ordered W0.25Mo0.75N [#43]
functional: MACE-MPA-0 (machine-learned potential)
arithmetic mean of the Voigt and Reuss shear moduli: 215.0 GPa
E_Hill: 551.3 GPa
highest Γ-point phonon frequency of the simulation cell: 657.7 cm⁻¹
relative energy E_rel (reference: C2/m ordering): 1.485 meV per atom
Poisson's ratio (Hill): 0.282
speed of sound (longitudinal, polycrystalline): 8.012 km s⁻¹

Hf3Mo2CrN6 [P3m1]
functional: SevenNet-l3i5 (machine-learned potential)
remark: not the ground state
arithmetic mean of the Voigt and Reuss shear moduli: 103.2 GPa
E_Hill: 270.4 GPa
elastic constant C11: 336.2 GPa
elastic constant C12: 146.5 GPa
elastic constant C13: 158.9 GPa
elastic constant C33: 619.1 GPa

ordered Sr0.5Ca0.5O [#62]
functional: MACE-MPA-0 (machine-learned potential)
arithmetic mean of the Voigt and Reuss shear moduli: 40.17 GPa
E_Hill: 103.9 GPa
total energy with respect to the P-6m2 structure: -24.54 meV per atom
Poisson's ratio (Hill): 0.293
speed of sound (longitudinal, polycrystalline): 5.805 km s⁻¹
polycrystalline transverse sound velocity: 3.139 km s⁻¹

ordered RbCsSe1.5S1.5 [#8]
functional: PET-MAD-S 1.6 (machine-learned potential)
arithmetic mean of the Voigt and Reuss shear moduli: 8.52 GPa
E_Hill: 21.46 GPa
Poisson's ratio (Hill): 0.260
speed of sound (longitudinal, polycrystalline): 2.663 km s⁻¹
polycrystalline transverse sound velocity: 1.517 km s⁻¹
θ_D from elastic constants: 154.1 K

Cs4 Se4 Ti1 [#215]
functional: PBEsol
arithmetic mean of the Voigt and Reuss shear moduli: 6.53 GPa
E_Hill: 16.86 GPa
elastic constant C11: 25.31 GPa
elastic constant C12: 7.49 GPa
elastic constant C44: 5.29 GPa

Bi1 K1 Mg1 [#129]
functional: PBEsol+SOC
arithmetic mean of the Voigt and Reuss shear moduli: 12.69 GPa
E_Hill: 31.52 GPa
elastic constant C11: 46.67 GPa
elastic constant C12: 7.69 GPa
elastic constant C13: 11.72 GPa
elastic constant C33: 29.90 GPa

Co1 Ir2 Ni5 Si8 [#6]
functional: MACE-MPA-0 (machine-learned potential)
arithmetic mean of the Voigt and Reuss shear moduli: 75.16 GPa
E_Hill: 196.8 GPa
Poisson's ratio (Hill): 0.309
speed of sound (longitudinal, polycrystalline): 5.882 km s⁻¹
polycrystalline transverse sound velocity: 3.092 km s⁻¹
θ_D from elastic constants: 441.3 K

ordered Zr0.5Ti0.5O2 [#166]
functional: MACE-MPA-0 (machine-learned potential)
arithmetic mean of the Voigt and Reuss shear moduli: 84.28 GPa
E_Hill: 226.0 GPa
elastic constant C11: 348.9 GPa
elastic constant C12: 161.0 GPa
elastic constant C13: 207.3 GPa
elastic constant C33: 282.9 GPa
measured: Zr0.5Ti0.5O2 (alloy, Pbcn): Young's modulus 161 GPa (impulse excitation on ceramics of several porosities)

Bi1 Sb6 [#12]
functional: MACE-MPA-0 (machine-learned potential)
arithmetic mean of the Voigt and Reuss shear moduli: 13.70 GPa
E_Hill: 35.97 GPa

ordered AlP0.2As0.8 [#160]
functional: PET-OMat-S (machine-learned potential)
arithmetic mean of the Voigt and Reuss shear moduli: 40.98 GPa
E_Hill: 102.9 GPa
elastic constant C11: 131.8 GPa
elastic constant C12: 43.26 GPa
elastic constant C13: 34.58 GPa
elastic constant C33: 141.6 GPa

ZnHgS2 [P4/mmm]
functional: PET-MAD-S 1.6 (machine-learned potential)
arithmetic mean of the Voigt and Reuss shear moduli: 30.01 GPa
E_Hill: 80.39 GPa
elastic constant C11: 128.4 GPa
elastic constant C12: 54.30 GPa
elastic constant C13: 66.00 GPa
elastic constant C33: 120.1 GPa

As1 Ca1 Cd1 Cl1 [#187]
functional: PBEsol
remark: doubtful
arithmetic mean of the Voigt and Reuss shear moduli: 13.18 GPa
E_Hill: 35.80 GPa
elastic constant C11: 69.04 GPa
elastic constant C12: 53.09 GPa
elastic constant C13: 10.42 GPa
elastic constant C33: 94.34 GPa

ordered LiGa0.5Al0.5Ge [#160]
functional: SevenNet-l3i5+D3(BJ) (machine-learned potential)
arithmetic mean of the Voigt and Reuss shear moduli: 30.77 GPa
E_Hill: 80.55 GPa
elastic constant C11: 114.4 GPa
elastic constant C12: 50.12 GPa
elastic constant C13: 46.11 GPa
elastic constant C33: 119.2 GPa

purple plague (AuAl2) [#225]
functional: CHGNet 0.3.0 (machine-learned potential)
arithmetic mean of the Voigt and Reuss shear moduli: 4.81 GPa
E_Hill: 14.23 GPa
elastic constant C11: 113.2 GPa
elastic constant C12: 101.8 GPa
elastic constant C44: 4.30 GPa
Poisson's ratio (Hill): 0.477

ordered GaP0.2As0.6Sb0.2 [#160]
functional: SevenNet-l3i5 (machine-learned potential)
arithmetic mean of the Voigt and Reuss shear moduli: 28.93 GPa
E_Hill: 74.81 GPa
elastic constant C11: 103.8 GPa
elastic constant C12: 42.61 GPa
elastic constant C13: 36.17 GPa
elastic constant C33: 104.5 GPa

Ce1 La1 Sb2 Te2 [#99]
functional: PET-OMat-S (machine-learned potential)
arithmetic mean of the Voigt and Reuss shear moduli: 31.90 GPa
E_Hill: 79.38 GPa
elastic constant C11: 95.76 GPa
elastic constant C12: 48.93 GPa
elastic constant C13: 24.96 GPa
elastic constant C33: 82.82 GPa

rutile TiO2
functional: PET-MAD-S 1.6 (machine-learned potential)
arithmetic mean of the Voigt and Reuss shear moduli: 118.0 GPa
E_Hill: 299.5 GPa
elastic constant C11: 278.9 GPa
elastic constant C12: 173.9 GPa
elastic constant C13: 151.1 GPa
elastic constant C33: 477.8 GPa
measured: shear modulus 113.1 GPa (rutile), Young's modulus 284.2 GPa (rutile, polycrystal, 298 K), C11 271.4 GPa (rutile, single crystal, 298 K, adiabatic), C12 176 GPa (rutile, single crystal, 293 K), C13 146.6 GPa (rutile, single crystal), C33 484 GPa (rutile, single crystal, 293 K)

cubic perovskite CsSnF3
functional: PBEsol
arithmetic mean of the Voigt and Reuss shear moduli: 17.84 GPa
E_Hill: 47.63 GPa
elastic constant C11: 90.90 GPa
elastic constant C12: 26.54 GPa
elastic constant C44: 11.76 GPa
Poisson's ratio (Hill): 0.335

Cd4 O4 P1 Y1 [#123]
functional: SevenNet-l3i5 (machine-learned potential)
arithmetic mean of the Voigt and Reuss shear moduli: 29.88 GPa
E_Hill: 81.05 GPa
elastic constant C11: 160.3 GPa
elastic constant C12: 80.68 GPa
elastic constant C13: 58.67 GPa
elastic constant C33: 136.2 GPa

zinc-blende ZnS [#216]
functional: LDA
arithmetic mean of the Voigt and Reuss shear moduli: 37.43 GPa
E_Hill: 98.14 GPa
elastic constant C11: 116.7 GPa
elastic constant C12: 71.44 GPa
elastic constant C44: 52.43 GPa
measured: shear modulus 33 GPa (cubic, polycrystal, 293 K, isotropic average from single-crystal data), Young's modulus 75 GPa (zincblende), C11 98.1 GPa (zinc blende), C12 64.4 GPa (zincblende), C44 43.6 GPa (sphalerite, single crystal, 298 K)

Ge1 Si11 [#8]
functional: Tersoff (force field)
arithmetic mean of the Voigt and Reuss shear moduli: 52.76 GPa
E_Hill: 133.7 GPa
Poisson's ratio (Hill): 0.267
hardness (Vickers, empirical estimate): 7.967 GPa
speed of sound (longitudinal, polycrystalline): 7.979 km s⁻¹
polycrystalline transverse sound velocity: 4.496 km s⁻¹

diamond-cubic Ge [Fd-3m]
functional: PET-OMAD-S (machine-learned potential)
arithmetic mean of the Voigt and Reuss shear moduli: 39.38 GPa
E_Hill: 98.08 GPa
elastic constant C11: 102.0 GPa
elastic constant C12: 45.31 GPa
elastic constant C44: 49.06 GPa
Poisson's ratio (Hill): 0.245
measured: shear modulus 54.5 GPa (isotropic aggregate from single-crystal elastic data), Young's modulus 128 GPa, C11 128.5 GPa, C12 48.3 GPa (diamond, 300 K), C44 67.1 GPa (at room temperature, by ultrasonic waves, on a single crystal), Poisson's ratio 0.278 (close to -s12/s11, cube-axis value)

TaMoRuCo [Pmmm]
functional: PET-OMat-S (machine-learned potential)
arithmetic mean of the Voigt and Reuss shear moduli: 71.46 GPa
E_Hill: 195.0 GPa
Poisson's ratio (Hill): 0.365
speed of sound (longitudinal, polycrystalline): 5.177 km s⁻¹
polycrystalline transverse sound velocity: 2.390 km s⁻¹
θ_D from elastic constants: 328.7 K

Sb3 Sc1 Se3 Te3 [#160]
functional: PET-OMat-S+D3(BJ) (machine-learned potential)
arithmetic mean of the Voigt and Reuss shear moduli: 21.64 GPa
E_Hill: 54.85 GPa

Ba3 Hf1 O9 Zr2 [#65]
functional: MACE-MPA-0 (machine-learned potential)
arithmetic mean of the Voigt and Reuss shear moduli: 89.03 GPa
E_Hill: 223.6 GPa

TiW2NbSi4 [Pmm2]
functional: SevenNet-l3i5 (machine-learned potential)
arithmetic mean of the Voigt and Reuss shear moduli: 55.37 GPa
E_Hill: 148.4 GPa
Poisson's ratio (Hill): 0.340
speed of sound (longitudinal, polycrystalline): 5.158 km s⁻¹
polycrystalline transverse sound velocity: 2.540 km s⁻¹
θ_D from elastic constants: 344.2 K

As1 Ga1 In1 N1 [#6]
functional: MACE-MPA-0 (machine-learned potential)
arithmetic mean of the Voigt and Reuss shear moduli: 27.77 GPa
E_Hill: 74.21 GPa
Poisson's ratio (Hill): 0.336
hardness (Vickers, empirical estimate): 4.193 GPa
speed of sound (longitudinal, polycrystalline): 4.391 km s⁻¹
polycrystalline transverse sound velocity: 2.182 km s⁻¹

zinc-blende GaSb
functional: PBEsol
arithmetic mean of the Voigt and Reuss shear moduli: 30.50 GPa
E_Hill: 76.20 GPa
elastic constant C11: 79.64 GPa
elastic constant C12: 36.14 GPa
elastic constant C44: 38.25 GPa
Poisson's ratio (Hill): 0.249
measured: shear modulus 35.4 GPa (zincblende, isotropic polycrystal average), Young's modulus 88 GPa (zincblende, isotropic polycrystal average), C11 88.42 GPa (zincblende, 298 K), C12 40.3 GPa (cubic), C44 43.16 GPa (298 K, ultrasonic wave velocities), Poisson's ratio 0.3 (sphalerite)

Fe6ZnGa [P2/m]
functional: MACE-MPA-0 (machine-learned potential)
arithmetic mean of the Voigt and Reuss shear moduli: 61.27 GPa
E_Hill: 162.2 GPa
Poisson's ratio (Hill): 0.324
speed of sound (longitudinal, polycrystalline): 5.479 km s⁻¹
polycrystalline transverse sound velocity: 2.796 km s⁻¹
θ_D from elastic constants: 402.4 K

Co2 Fe1 Ni4 Pt1 [#99]
functional: EAM (force field)
arithmetic mean of the Voigt and Reuss shear moduli: 64.23 GPa
E_Hill: 172.4 GPa
elastic constant C11: 231.0 GPa
elastic constant C12: 155.2 GPa
elastic constant C13: 164.4 GPa
elastic constant C33: 209.4 GPa

C1 Ge2 Si3 [#156]
functional: PET-OMat-S (machine-learned potential)
arithmetic mean of the Voigt and Reuss shear moduli: 52.89 GPa
E_Hill: 132.3 GPa
elastic constant C11: 146.0 GPa
elastic constant C12: 52.61 GPa
elastic constant C13: 48.17 GPa
elastic constant C33: 217.2 GPa

C1 N1 Nb1 Ta1 [#25]
functional: SevenNet-0 (machine-learned potential)
arithmetic mean of the Voigt and Reuss shear moduli: 124.8 GPa
E_Hill: 326.4 GPa
Poisson's ratio (Hill): 0.307
speed of sound (longitudinal, polycrystalline): 6.424 km s⁻¹
polycrystalline transverse sound velocity: 3.387 km s⁻¹
θ_D from elastic constants: 500.3 K